Calculations on orthorhombic C4Si3W (No. 38) (-3% biaxial strain in the (001) plane) with rSCAN yield a density of states within about 0.2 eV of the Fermi level of 0.198 states/eV per atom. Calculations on hexagonal C2InSiV4 (No. 187) with MACE-MPA-0 (machine-learned potential) yield a bulk modulus of 166 GPa. With rSCAN, we obtain for rhombohedral Al2Mg3Se6 (No. 146) (remark: doubtful: it includes the strain energy of another functional's geometry) a formation energy of -1.25 eV per atom. Calculations on orthorhombic Ir5Re (No. 65) (+3% biaxial strain in the (001) plane) with PET-OMAD-S (machine-learned potential) yield a volume of 14.6 Å³ per atom. With DFT (r2SCAN), we obtain for monoclinic O6Pb2SbY (No. 12) (+3% shear strain between [001] and [010]) (remark: without LO-TO splitting) a highest zone-center phonon of 739 cm⁻¹. With DFT (LDA), we obtain for hexagonal LaY (No. 187) a formation energy of 0.05 eV per atom. With MACE-MPA-0 (machine-learned potential), we obtain for tetragonal CuZr4 (No. 139) a formation energy of -0.07 eV per atom. When unstrained V3Sn (Pm-3n) is measured, the volume is 14.99 Å³/atom (diffraction). Calculations on A15 V3Sn (Pm-3n) (-1% uniaxial strain along [110]) with r2SCAN+rVV10 yield a volume of 14.9 Å³ per atom.